First-principles data

tetragonal Na₂MgSiSe₄ (I4̄2m, no. 121); HSE; cell length a 7.577 Å; c lattice constant 6.537 Å; theoretical density 3.666 g/cc; average nearest-neighbor distance ⟨dNN⟩ 2.541 Å
trigonal TaWSe₃Te (P3m1, no. 156); r2SCAN+D3(BJ); cell length a 3.427 Å; c lattice constant 13.29 Å; theoretical density 8.961 g/cc; average nearest-neighbor distance ⟨dNN⟩ 2.594 Å; distance from tantalum to the closest atom in its first coordination shell 2.563 Å; longest Ta bond length in the first coordination shell 2.766 Å
trigonal ordered AlTlS₀.₅Se₁.₅ (P3m1, no. 156); r²SCAN; cell length a 3.724 Å; c lattice constant 15.38 Å; theoretical density 6.579 g/cc; average nearest-neighbor distance ⟨dNN⟩ 2.722 Å
Ta3ZrW2 (P4/mmm), +1% uniaxial strain along [001]; r²SCAN; cell length a 3.247 Å; c lattice constant 10.29 Å; theoretical density 15.34 g/cc; average nearest-neighbor distance ⟨dNN⟩ 2.809 Å; distance from tantalum to the closest atom in its first coordination shell 2.749 Å; longest Ta bond length in the first coordination shell 3.247 Å
MnP-type PtGe, under biaxial strain of -1.5% in the (100) plane; r²SCAN; cell length a 5.877 Å; lattice parameter b 3.662 Å; c lattice constant 6.023 Å; theoretical density 13.72 g/cc; average nearest-neighbor distance ⟨dNN⟩ 2.488 Å; distance from germanium to the closest atom in its first coordination shell 2.488 Å [experimental value: PtGe (Pnma): a = 5.75, b = 3.72, c = 6.11 Å (powder, X-ray diffraction, on the paper's own axes)]
monoclinic BeZn₂CdSeTe₃ (Pm, no. 6), at 2 gigapascals; r²SCAN; cell length a 7.291 Å; lattice parameter b 4.167 Å; c lattice constant 7.315 Å; theoretical density 5.673 g/cc; average nearest-neighbor distance ⟨dNN⟩ 2.463 Å; distance from beryllium to the closest atom in its first coordination shell 2.395 Å
orthorhombic AgAlTe₂ (Pmn2₁, no. 31); r²SCAN; cell length a 4.428 Å; lattice parameter b 8.918 Å; c lattice constant 6.290 Å; theoretical density 5.215 g/cc; average nearest-neighbor distance ⟨dNN⟩ 2.614 Å; distance from aluminum to the closest atom in its first coordination shell 2.517 Å
triclinic H₃BOF₄ (P1̄, no. 2), at 4.5 gigapascals; r2SCAN+D3(BJ); cell length a 4.095 Å; c lattice constant 5.975 Å; theoretical density 2.560 g/cc; average nearest-neighbor distance ⟨dNN⟩ 1.214 Å; distance from fluorine to the closest atom in its first coordination shell 1.367 Å [experimental value: H3BOF4 (P-1): a = 4.758, b = 6.047, c = 6.352 Å (on the paper's own axes)]